compound & symmetry & system & observed & method & remark & calculated E$_{g}$ [eV] \\
\hline
BiMn$_{6}$Sn & P-6m2, #187 & under biaxial strain of -1% in the (11-20) plane & - & PBE & - & 0.0 \\
MnO$_{3}$V & R32, #155 & - & - & RPBE & - & 0.0 \\
hexagonal LiO & P6$_{3}$/mmc, #194 & - & optical gap = 3.0 eV (powder, 295 K, UV/Vis diffuse reflectance) & PBE0 & - & 5.1 \\
BiBrSe & Pnma, #62 & uniaxially strained by +1.6% along [100], zero transverse strain & unstrained BiBrSe (Pnma): optical gap = 1.5 eV (light polarised E parallel to c) & LDA & - & 1.4 \\
CaI$_{8}$Pb$_{3}$ & - & 2D form, biaxial strain ε$_{∥}$ = +1.5% & - & PBE+D3(BJ) & - & 2.7 \\
rutile O$_{2}$Ti & - & under biaxial strain of +1.2% in the (001) plane & unstrained O2Ti (rutile, P42/mnm): band gap = 3.0 eV & GW (G0W0 from PBE) & - & 3.2 \\
CdGeO$_{4}$Sn$_{2}$ & - & 2D form & - & PBEsol & - & 1.4 \\
GeO$_{6}$Si$_{2}$ & C2, #5 & +0.8% [001] uniaxial strain & - & PBEsol & - & 4.5 \\
γ-CuTi & - & at 8 GPa & - & LDA & - & 0.0 \\
C$_{2}$Si & P3m1, #156 & under biaxial strain of -2.4% in the (0001) plane & - & r2SCAN & - & 1.3 \\
orthorhombic perovskite LaCrO3 & - & (001)-layered antiferromagnetic order & LaCrO3 (Pnma): band gap = 3.21 eV (powder) & HSE06 & - & 4.0 \\
Cd2Zn3Te5 & R3m & - & Cd0.4Zn0.6Te (alloy, zincblende, F-43m): optical gap = 1.7 eV (film, direct, thermally evaporated, annealed at 400 C in Ar, UV-VIS-NIR spectroscopy) & HSE03 & - & 1.5 \\
LuO$_{3}$Sc & R3m, #160 & - & - & PBEsol & - & 3.0 \\
InSbTe$_{3}$ & Cm, #8 & at 1 GPa & - & vdW-DF-cx & - & 0.0 \\
HNaO$_{5}$Zr$_{2}$ & Cm, #8 & with the lattice vectors of NaHTi$_{2}$O$_{5}$ & - & HSEsol & - & 3.5 \\
Zn2SSe & P3m1 & +3% biaxial strain in the (0001) plane, other dimensions held & - & SCAN & - & 1.7 \\
Br$_{2}$Fe & - & 2D form, biaxial strain ε$_{∥}$ = +2% & - & HSE06 & doubtful: the run may have ended in a false, metastable or unconverged electronic or spin state & 0.0 \\
SnTe$_{2}$Zn & P-6m2, #187 & - & - & rev-vdW-DF2 & doubtful & 0.2 \\
HfS$_{4}$Zr & Pc, #7 & with the lattice vectors of HfTiS$_{4}$ & - & SCAN & - & 0.9 \\
AlCo$_{4}$LiSe$_{8}$ & F-43m, #216 & - & - & HSE06 & - & 1.2 \\
O$_{3}$Y$_{2}$ & P2$_{1}$/m, #11 & - & O3Y2 (Ia-3): band gap = 5.6 eV (approximate value) & vdW-DF-cx & - & 2.7 \\
MoSSe$_{3}$W & P3m1, #156 & -1.6% [11-20] uniaxial strain & - & PBE+D3(BJ) & - & 0.5 \\
AlN & F-43m & - & band gap = 5.34 eV (zincblende) & AM05 & - & 3.2 \\
Sr2PbO4 & Pbam & +1.5% uniaxial strain along [100] & Sr2PbO4 (Pbam): optical gap = 1.75 eV (roughly, at room temperature, by diffuse reflectance, on a powder) & PBEsol & - & 1.4 \\
HfSSe & P2/m, #10 & under biaxial strain of -3% in the (100) plane & - & B3LYP & - & 1.2 \\
As$_{4}$Li$_{7}$Ta & C2/c, #15 & - & - & HSE06 & - & 2.1 \\
MgMnSSe & Pmm2, #25 & - & - & LDA & not the ground state & 0.7 \\
AlAs$_{3}$In$_{2}$ & P3m1, #156 & - & - & GW (G0W0 from PBE) & - & 0.8 \\
Co$_{3}$Fe$_{2}$Pt$_{3}$ & P-4m2, #115 & +3% shear, axes [001] and [100] & - & PBEsol & - & 0.0 \\
CoPb$_{4}$Y$_{2}$Zn$_{4}$ & Pmm2, #25 & - & - & PBE & - & 0.0 \\
W2Sn2S5Te3 & P3m1 & +1% biaxial strain in the (0001) plane, other dimensions held & - & r2SCAN+D3(BJ) & - & 0.0 \\
GeHg$_{2}$ & I4$_{1}$/amd, #141 & - & - & rev-vdW-DF2 & - & 0.0 \\